Calculated properties

formula; space group; system; expt.; functional; remark; result
Ba2Mo2NO5; No. 123; -; -; vdW-DF3-opt1; -; DOS within ~0.2 eV of EF 0.258 states/eV per atom
V4C2InSn; P-6m2; on the lattice of V4C2SnGe; -; MACE-MPA-0 (machine-learned potential); -; "Voigt–Reuss–Hill shear modulus 93.79 GPa; aggregate Young's modulus Y (VRH) 245.8 GPa; elastic modulus C11 348.1 GPa; elastic modulus C12 153.5 GPa; elastic modulus C13 155.5 GPa; elastic modulus C33 318.6 GPa"
Al2CuPTe2; No. 119; -; -; PBEsol; -; heat of formation -0.34 eV/atom
Hf2Sn3Te10; No. 164; +2% equibiaxial strain in (0001); -; rev-vdW-DF2; -; "DOS within ~0.4 eV of EF 0.462 states/eV per atom; ΔE vs. the undeformed cell 3.817 meV atom⁻¹; half-trace of the in-plane stress tensor (compression negative) 1.087 GPa"
sudburyite (palladium monoantimonide); No. 194; -; volume 20.10 Å³/atom (diffraction); AM05; -; average volume per atom 20.5 Å³ per atom
lithium tetraselenophosphate (Li3PSe4); No. 31; -2.4% equibiaxial strain in (010); -; r2SCAN; -; calculated Eg (direct) 2.279 eV
GaN4ScY2; No. 25; constrained to the Y2ScInN4 lattice; -; HSE06; -; calculated energy gap 1.68 eV
Ti2Pd2Co2ZnAl; P-4m2; -; -; SevenNet-0 (machine-learned potential); without LO-TO splitting; highest-frequency Γ mode without LO–TO splitting 285 1/cm
Cd2Pb2S3Te; No. 160; -; -; SevenNet-l3i5 (machine-learned potential); -; average volume per atom 32.8 Å³ per atom
CrF3; Pm-3m; -; CrF3 (rhombohedral, R-3c): density 3.8 g/cm³; PBEsol; -; "volumetric mass density 5.179 g/cm3; nearest-neighbor distance averaged over all atoms 2.312 Å; unit cell dimension a 3.269 Å; mean F-site bond distance (CN = 12) 2.312 Å"
C4H6S; C2/c; -; -; HSE06+D3(BJ); -; calculated Eg (direct) 3.099 eV
ZrNb2Si2C5; P3m1; P3m1 order with 10% unlike pairs; -; BEEF-vdW; doubtful: it includes the strain energy of another functional's geometry; total energy minus that of the P3m1 configuration in which 20% of pairs are unlike 0.570 meV atom⁻¹
Fe2MnNi2Pt; No. 99; -; -; LDA; doubtful: it includes the strain energy of another functional's geometry; heat of formation 0.04 eV/atom
CdCl6InK; No. 149; constrained to the RbCdInCl6 lattice; -; PET-MAD-S 1.6+D3(BJ) (machine-learned potential); -; "elastic modulus C44 6.36 GPa; Poisson's ratio νH in the Hill approximation 0.286; polycrystalline longitudinal elastic wave velocity vl 2.802 km s⁻¹; transverse wave speed cT in a polycrystalline solid 1.535 km s⁻¹; θD from the mean sound velocity 162.8 K"
WSe3; P4/mbm; -; -; HSE06; -; calculated energy gap 0.84 eV
C17H22B10; No. 2; at a pressure of 2 GPa; -; r²SCAN+D3(BJ)-ATM; -; harmonic average of the effective mass of holes over crystal directions 3.240 m0